Task: estimate the r2SCAN+D3(BJ) result for the (110) surface of LaLu2AlO6 (Pmn21) (9.3 Å film).
Answer: ionization energy 4.27 eV

Task: estimate the GGA-PBEsol result for a (11-20)-oriented slab of Al2 As2 In1 N1 (~8 Å thick, indexed on the ordered crystal's axes).
Answer: ionization energy 5.33 eV

Q: What does r2SCAN+rVV10 give for C1 F1 La1 N2(110) (P21/m) (6.3 Å thick layer) (remark: doubtful: the cells may differ in a second way, such as a distortion that only some of them made, so their differences needn't come from the stated change)?
A: The ionization energy is 5.59 eV.

Q: What does r²SCAN give for La1 P2 Y1(10-10) (R-3m) (10.6 Å thick layer)?
A: The ionization energy is 3.40 eV.

Task: estimate the r2SCAN+rVV10+SOC result for an isolated sheet of Mo1 Re1 S4 (Cm) (1 monolayer).
Answer: ionization energy 4.95 eV

Q: What does TM give for a (100)-oriented slab of K2 Na1 Nb1 Se4 (film thickness ~12 Å, plane indexed on the ordered lattice, S replacing the outermost Se atoms) (remark: doubtful: the cell isn't fully relaxed)?
A: The ionization energy is 5.53 eV.

Q: What does HSE give for Be1 F3 Rb1(001) (P212121) (6.3 Å thick layer)?
A: The ionization energy is 8.79 eV.

Task: estimate the HSE result for a (111)-oriented surface of lithium hexahydridoplatinate(IV) (Fm-3m) (7.6 Å thick layer).
Answer: ionization energy 6.86 eV

Q: What does r²SCAN give for the (100) surface of Cd2SSe (Pmmn) (7.8 Å film)?
A: The ionization energy is 5.33 eV.

Task: estimate the HSE result for the (010) surface of LaInPo2 (Amm2) (8.9 Å film).
Answer: ionization energy 4.63 eV

Task: estimate the HSE result for the (001) surface of cotunnite-type MnF2 (Pnma) (13.7 Å film) (remark: not the ground state).
Answer: ionization energy 7.49 eV

Q: What does HISS give for Na2 S3 U1(010) (C2/m) (5.9 Å thick layer)?
A: The ionization energy is 5.73 eV.

Q: What does r²SCAN give for Al3 As1 Ga1 Sb3(11-20) (P3m1) (10.7 Å thick layer)?
A: The ionization energy is 5.21 eV.

Task: estimate the vdW-DF3-opt2 result for an isolated sheet of kermesite (antimony oxysulfide) (P-1) (1 monolayer).
Answer: ionization energy 5.50 eV

Q: What does SCAN give for Au1 C2 Rb1(110) (P4/mmm) (12.6 Å thick layer)?
A: The ionization energy is 4.95 eV.

Q: What does mTASK give for an isolated sheet of Cl1 Sb1 Se1 (C2/m) (thickness of 2 layers)?
A: The ionization energy is 6.09 eV.

Q: What does GGA-PBEsol give for As1 Ba1 Cu1(100) (I41md) (4.4 Å thick layer)?
A: The ionization energy is 1.77 eV.

Q: What does HSE06+D3 give for an isolated sheet of Hf3 S3 Se2 Te1 (Cm) (thickness of 2 layers) (remark: doubtful)?
A: The ionization energy is 5.45 eV.

Q: What does GGA-PBEsol give for the (100) surface of CuInS2 (Pnma) (6.4 Å film)?
A: The ionization energy is 5.75 eV.
In experiments on CuInS2 (I-42d), the ionisation energy is 5.05 eV.

Task: estimate the GGA-PBEsol result for Hf1 O6 Pb1 Sr2(010) (P21/c) (5.9 Å thick layer).
Answer: ionization energy 5.16 eV

Task: estimate the HSE result for Cd1 Mg2 S5 Zn2(100) (I-4m2) (7.8 Å thick layer).
Answer: ionization energy 6.74 eV

Task: estimate the r²SCAN result for the (100) surface of Pb4SnTe5 (Immm) (4.5 Å film).
Answer: ionization energy 4.70 eV

Q: What does r2SCAN+D3(BJ) give for an isolated sheet of gallium(II) sulfide (C2/m) (thickness of 2 layers)?
A: The ionization energy is 6.06 eV.
When GaS (P63/mmc) is measured, the ionisation energy is 6.5 eV (ultraviolet photoemission in ultrahigh vacuum).

Q: What does r²SCAN give for In3 N1 Sb2(100) (I-4m2) (6.3 Å thick layer)?
A: The ionization energy is 4.53 eV.

Q: What does HSE give for an isolated sheet of indium monosulfide?
A: The ionization energy is 6.82 eV.

Task: estimate the rev-vdW-DF2 result for Cl4 Cu2 K1 Li1(001) (I222) (12.0 Å thick layer) (remark: doubtful: the result may owe much to the strain of another method's geometry).
Answer: ionization energy 5.51 eV

Task: estimate the GGA-PBEsol result for Ag2 Cd1 S1 Se3 Si1(010) (Cm) (12.2 Å thick layer).
Answer: ionization energy 5.71 eV

Task: estimate the HISS result for the (100) surface of BaYNO (Pca21) (7.1 Å film).
Answer: ionization energy 3.28 eV

Task: estimate the MS0 result for an isolated sheet of In1 O3 Sb1 (R-3) (thickness of 3 layers).
Answer: ionization energy 5.71 eV

Q: What does vdW-DF-cx give for an isolated sheet of Cl3 Li1 Zn1 (C2/m) (thickness of 2 layers)?
A: The ionization energy is 7.83 eV.

Task: estimate the rVV10 result for an isolated sheet of Br1 Cl1 O2 Sc2 (Pmm2) (1 monolayer) (remark: doubtful).
Answer: ionization energy 7.44 eV

Q: What does DFT-LDA give for the (100) surface of Mg2HfO4 (C2/m) (10.6 Å film)?
A: The ionization energy is 6.47 eV.